Simulation summary

When GeSi₅ (Cm, No. 8) (under biaxial strain of +2.4% in the (001) plane) is calculated with DFT-PBEsol, the volume is 22.7 Å³/atom.
We ran DFT-PBEsol on Mo₃W₂HfN₆ (P3̄m1, No. 164) (under biaxial strain of +2.25% in the (112̄0) plane) and found that its volume is 10.4 Å³/atom.
When CuAl₂ (C2/m, No. 12) (under biaxial strain of +1% in the (001) plane) is calculated with DFT (r2SCAN), the volume is 14.3 Å³/atom. Experiment gives unstrained CuAl2 (I4/mcm) a volume of 14.96 Å³/atom (diffraction).
When B20 AlPt (P2₁3, No. 198) is calculated with DFT (r2SCAN), the volume is 14.5 Å³/atom.